With N12-SX, we obtain for Ni₂Mo₂Si₃Ge (No. 99) a calculated band-gap energy of 0.0 eV.

With WC, we obtain for BaSiO₃ (No. 166) a calculated band-gap energy of 3.6 eV.

Calculations on Pt₈Cu (No. 139) with r²SCAN+rVV10 yield a calculated band-gap energy of 0.0 eV.

With HSEsol, we obtain for BaZn₂Si (No. 63) a calculated band-gap energy of 0.0 eV.

Calculations on CsKMoBr₆ (No. 216) (constrained to the CsKUBr₆ lattice) with HSE06 yield a calculated band-gap energy of 0.0 eV.

Calculations on TaCu3 (P-6m2) with HSE06 yield a calculated band-gap energy of 0.0 eV.

With r²SCAN0, we obtain for C₂H₁₂F₆N₆Ti (No. 12) (ε_biax = +2.4% in the (001) plane) a calculated band-gap energy of 5.7 eV.

Calculations on NbCrPt₆ (No. 187) with PBEsol+DMFT yield a calculated band-gap energy of 0.0 eV.

With HSE06, we obtain for NbNiSi₃ (No. 65) (+1.6% axial strain in the [001] direction) a calculated band-gap energy of 0.0 eV.

With r²SCAN50, we obtain for PtZr3S6Se2 (R-3m) (+0.8% uniaxial strain along [0001]) a calculated band-gap energy of 3.3 eV.

Calculations on LaPdCuZn (No. 160) ((0001) biaxial strain, ε_∥ = -1.5%, ε_⊥ = 0) with HSE06 yield a calculated band-gap energy of 0.0 eV.

Calculations on Rb₂MoOCl₅ (No. 107) (ε_biax = -1% in the (110) plane) with HSE06 yield a calculated band-gap energy of 2.7 eV.

With HSE06, we obtain for Cs₃KRb₂O₆ (No. 44) (ε_biax = -1.2% in the (001) plane) a calculated band-gap energy of 3.2 eV.

Calculations on PbZrS₃ (No. 221) with HSE06 yield a calculated band-gap energy of 1.2 eV.

Calculations on Mg₂AlBiO₆ (No. 146) ((0001) biaxial strain, ε_∥ = +1.6%, ε_⊥ = 0) with HSE06 yield a calculated band-gap energy of 3.0 eV.

Calculations on Pu (No. 225) with LDA (remark: not the ground state) yield a calculated band-gap energy of 0.0 eV. Experiment gives Pu (phase not stated) a band gap of 0 eV (metallic, no gap).

With HSE06, we obtain for MnCoNbSi₂ (No. 119) (constrained to the MnCoZrSi₂ lattice) a calculated band-gap energy of 0.0 eV.

Calculations on Mn₃Fe₃Pt₂Ni₂ (No. 99) with PBEsol+DMFT yield a calculated band-gap energy of 0.0 eV.

Calculations on Sn₂TeSe₆ (No. 12) with HSE06 yield a calculated band-gap energy of 0.6 eV.

With HSE06+D3, we obtain for C₇H₇IN₂Se (No. 2) (at 2 GPa) a calculated band-gap energy of 3.7 eV.

Calculations on Ti₄SnSiC₂ (No. 187) with HSE06 yield a calculated band-gap energy of 0.0 eV.

Calculations on LaZr₇Si₈ (No. 8) with r²SCAN yield a calculated band-gap energy of 0.0 eV.

Calculations on Sb₃AsSeS₂ (No. 8) with HSE06 yield a calculated band-gap energy of 0.0 eV.

Calculations on HfCr₄Zn₃ (No. 123) (constrained to the HfCr₄Al₃ lattice) with PBEsol yield a calculated band-gap energy of 0.0 eV.

With r²SCAN, we obtain for C26H16 (P-1) (at 1.5 GPa) a calculated band-gap energy of 0.0 eV. In the lab, C26H16 (P-1) at ambient pressure shows an optical gap of 1.4 eV (lowest singlet exciton).

With r²SCAN, we obtain for Ni3AgIn5 (I-4m2) a calculated band-gap energy of 0.0 eV.

With HSE06, we obtain for Mn2Pt10AsP (I4/mmm) (no spin) a calculated band-gap energy of 0.0 eV.

Calculations on SbN₉ (No. 148) (at 0.5 GPa) with r²SCAN+rVV10 yield a calculated band-gap energy of 3.1 eV.

Calculations on SiH₄ (No. 15) with LDA yield a calculated band-gap energy of 5.8 eV.

With HSE06+D3, we obtain for HfS₂Br₂ (No. 12) (ε_biax = +3% in the (001) plane) a calculated band-gap energy of 2.5 eV.

With HSE06+D3, we obtain for C₆H₄BrNO (No. 14) a calculated band-gap energy of 4.2 eV.

Calculations on MgCd₂Zn₃S₆ (No. 156) (P3m1 ordering, 7% unlike pairs) with HSE06 yield a calculated band-gap energy of 2.6 eV.